Compound & Symmetry & Method & Volume [Å³/atom] & measured \\
\hline
Y2NbIr3 & P63/mmc & r2SCAN meta-GGA & 18.7 & - \\
Ca3 In4 Mg4 & Immm & r2SCAN meta-GGA & 27.0 & - \\
La1 Mg1 N1 O1 & Pca2$_1$ & r2SCAN meta-GGA & 15.7 & - \\
C3 Mo1 Ti2 W1 & Cm & r2SCAN meta-GGA & 11.3 & - \\
Ni4 P4 Ti5 & I4/m & r2SCAN meta-GGA & 12.7 & - \\
Ge & P42/mnm & r2SCAN meta-GGA & 26.0 & Ge (Fd-3m): volume 22.64 Å³/atom (298 K, diffraction) \\
nickel monoaluminide & C2/m & r2SCAN meta-GGA & 12.6 & NiAl (Pm-3m): volume 11.96 Å³/atom (diffraction) \\
In1 K2 Se4 Tl1 & I$\bar{4}$ & r²SCAN+rVV10 & 32.1 & - \\
C1 Fe2 Ge1 Pu1 & Cmcm & r2SCAN meta-GGA & 14.4 & - \\
Cr2 Si5 Ti4 & Ibam & r2SCAN meta-GGA & 13.8 & - \\
Ca1 Pd1 Te1 & P6$_3$/mmc & r2SCAN meta-GGA & 24.1 & - \\
C3 S1 V4 & P6$_3$/mmc & r2SCAN meta-GGA & 10.0 & - \\